DFT results

ZnSnO2 (space group P4mm) / PBEsol+D3 / minimum optical phonon frequency ω_min at the Γ point (imaginary modes negative) 147.2 1/cm
hexagonal MnTe (space group P6_3/mmc) / PET-OMat-S (machine-learned potential) (remark: doubtful: it relaxed to a cell whose proportions differ from the given one's by over 8%) / E_form -0.12 eV atom⁻¹; vs experimental value: formation enthalpy -109 kJ/mol (at 298 K, from electromotive forces at 300–450 K)
tetragonal Pb2TiSnO6 (space group P4/mmm), under 15 GPa / GGA-PBE / a 3.952 Å / unit-cell edge length c 7.860 Å / mass density 9.156 g/cm3 / avg. NN distance rNN 2.104 Å / minimum first-shell coordination distance d_min of O 1.896 Å / largest O–ligand distance in the first coordination shell 2.035 Å
trigonal Ga2O3 (space group P3_121) / GGA-PBEsol / average volume per atom 13.3 Å³ per atom; vs experimental value: Ga2O3 (C2/m): volume 10.44 Å³/atom (273 K, diffraction)
CeFeCoGe2 (space group I-4m2), +2% biaxial strain in the (001) plane / PET-OMat-S (machine-learned potential) / strain energy per atom 8.472 meV atom⁻¹ / average in-plane stress (tensile positive) 3.969 GPa
YMoSe3 (space group P3m1), +1.5% uniaxial strain along [11-20] / PBE+D3(BJ) / calculated bandgap 0.00 eV
orthorhombic BaZrNi8Sn2 (space group Cmmm) / GGA-PBEsol / DOS near EF (about ±0.4 eV) 0.949 states/eV per atom
orthorhombic PbSrZr2O6 (space group Cmmm) / MS2 (remark: doubtful) / electron band mass 0.87 m0
monoclinic Pd3NiGeSi3 (space group Pm) / r²SCAN / mean distance d_avg of the 10 nearest atoms from the Pd site 2.661 Å
rhombohedral RbLiBi2O6 (space group R32) / GGA-PBE (remark: doubtful: it includes the strain energy of another functional's geometry) / E_form -1.00 eV atom⁻¹
orthorhombic ordered Sn0.25Ge0.75O2 (space group Cmmm) / MACE-MPA-0 (machine-learned potential) / E_form -1.76 eV atom⁻¹
tetragonal B12PbSn (space group P4/mmm) / GGA-PBE (remark: doubtful) / electron band mass 0.27 m0
AgCu5Pb2 (space group Amm2), on the lattice of AgCu5Sn2 / GGA-PBE / avg. NN distance rNN 2.623 Å / mean distance d_avg of the 12 nearest atoms from the Pb site 2.852 Å
orthorhombic Co2NiSi6 (space group Immm) / GGA-PBEsol / average volume per atom 12.6 Å³ per atom
Bi2S2Te (space group I41md) / MACE-MPA-0+D3(BJ) (machine-learned potential) (remark: without LO-TO splitting) / maximum zone-center phonon frequency (no LO-TO splitting) 307 1/cm
monoclinic SnGe4SeTe4 (space group Cm), (100)-plane biaxial strain: -3%, cell clamped out of plane / SCAN / calculated Eg^dir 0.453 eV